1. ZrAl2Si (I4/mmm): DFT-HSE06 calculated band gap 0.00 eV
2. Ba1 Pt2 Zn2 (No. 139): DFT-r2SCAN lowest zone-centre optic mode frequency (negative when imaginary) 63.87 cm^-1
3. Zr2N (R-3m): RPA@r2SCAN formation energy per atom -1.24 eV/atom
4. α-stannous selenide (No. 62), +1.6% uniaxial strain along [100], other dimensions held: evGW@r2SCAN calculated smallest direct gap 1.451 eV [experiment: unstrained SnSe (orthorhombic layered Pmcn, Pnma): smallest direct gap 1.05 eV (300 K, polarised white-light reflection/transmission)]
5. Au1 Rh1 Se2 (No. 166): DFT-r2SCAN mean atomic volume 22.0 Å³ per atom
6. monoclinic GaTe (C2/m): r2SCAN+D3(BJ) length of lattice vector a 17.60 angstrom, lattice constant b 4.088 angstrom, length of lattice vector c 10.55 angstrom, crystallographic density Dx 5.374 g/cm^3, average distance from each atom to its closest neighbor 2.539 angstrom, lattice parameter β (conventional cell) 105.4 deg [experiment: a = 17.404, b = 4.077, c = 10.456 Å (on the paper's own axes), density 5.44 g/cm³ (monoclinic)]
7. Fe1 Nb1 V1 (No. 74): HSEsol near-Fermi-level density of states (DOS, window half-width ≈ 0.2 eV) 0.490 states/eV per atom
8. ordered Cd0.5Hg0.25Mg0.25Se (No. 25), on the lattice of Cd2HgMgS4: DFT-PBEsol lowest zone-centre optic mode frequency (negative when imaginary) -27.86 cm^-1